First-principles data

Measurements on Si3N4 (Fd-3m) at ambient pressure find a band gap of 5.05 eV. According to LDA, beta-Si3N4 in #176 (at 2.5 GPa) has a calculated direct gap Eg,dir of 4.396 eV. According to PBE+D3, GaAl2In3P3As3 in #8 (-1% uniaxial strain along [001]) has a calculated direct gap Eg,dir of 1.063 eV. According to PBE+D3, Na2LiS3 in Amm2 (at 1.5 GPa) has a calculated direct gap Eg,dir of 1.615 eV. At the HSE06@PBE level, AsSbSTe2 in R3m (at 1 GPa) (remark: doubtful: the step to a band edge, which was taken from another method's bands, may not hold here) shows a calculated direct gap Eg,dir of 0.323 eV. According to HSE06@PBE, Al2B2N3P in #25 (at 0.5 GPa) has a calculated direct gap Eg,dir of 2.698 eV. According to PBEsol, Ca2HfZrO6 in P4/mmm (on the lattice of Sr2HfZrO6) has a calculated direct gap Eg,dir of 3.720 eV. At the r2SCAN level, InScYN3 in #156 shows a calculated direct gap Eg,dir of 2.408 eV. At the LDA (VWN) level, TiS2 in #164 (on the lattice of ZrS2) (remark: doubtful: the gap is so narrow that the bands may be crossed or inverted) shows a calculated direct gap Eg,dir of 0.151 eV.